Computed values

Co-Ir-Pd-Sn compound Co₈Ir₂Pd₉Sn (No. 123) | r²SCAN | bulk modulus B0 190 GPa
titanium copper antimonide (Ti₃Cu₃Sb₄) (No. 164) | r²SCAN+rVV10 | formation enthalpy -0.34 eV/atom
Al₃B₇O₁₂N₂ (No. 156) | r²SCAN | magnetization M 0.00 μ_B/atom
palladium gold molybdenum telluride (Pd₂Au₂MoTe₅) (No. 2) | r²SCAN+rVV10 | magnetization M 0.00 μ_B/atom
SbAs (No. 12) | r²SCAN+rVV10 | magnetization M 0.00 μ_B/atom
lithiated spinel LiMnO₂ | r²SCAN+U | largest atomic magnetic moment 3.30 μB | Js 0.00 T | lowest energy among non-FM spin configurations, referenced to FM -57.2 meV per magnetic atom; vs measured: LiMnO2 (Pmmn): ordered moment 3.69 μB (for Mn, at 11 K, by neutron diffraction, on a powder)
Y₂UFe₆Ru₃B₆ (No. 166) | r²SCAN | largest atomic magnetic moment 2.15 μB | Js 0.49 T | magnitude of the spin polarisation of the Fermi-level density of states 54 %
zinc molybdenum oxide (ZnMo₂O₇) (No. 1) | HSE | calculated direct band gap 3.68 eV
SiS (Pmna) | r²SCAN+rVV10 | volumetric mass density 2.22 g/cm³ | formation energy ΔEcp relative to the most competing phases 92 meV atom⁻¹ | cohesive energy of the solid 4.42 eV/atom; vs measured: SiS (phase not stated): density 1.853 g/cm³ (288 K)
WC-type ReC | r²SCAN | V/N 10.0 Å^3/atom
AlPO₄ (No. 181) | r²SCAN | calculated bandgap energy 6.23 eV; vs measured: AlPO4 (phase not stated): optical gap 8.1 eV
silver gallium sulfide (AgGaS₂) (No. 140) | HSE | calculated direct band gap 1.97 eV; vs measured: AgGaS2 (chalcopyrite, I-42d): band gap 2.6 eV (direct, approximate)
Li2MnSn2Ta4S9 (R3m) | r²SCAN+rVV10 | V/N 18.3 Å^3/atom
CaNb2S6 (Pbcn) | r²SCAN | V/N 22.1 Å^3/atom
lutetium ruthenium oxide (Lu₂RuO₆) (No. 139) | r²SCAN | formation enthalpy -2.30 eV/atom
barium iron palladium arsenide (BaFePdAs₂) (No. 156) | r²SCAN | magnetization M 0.00 μ_B/atom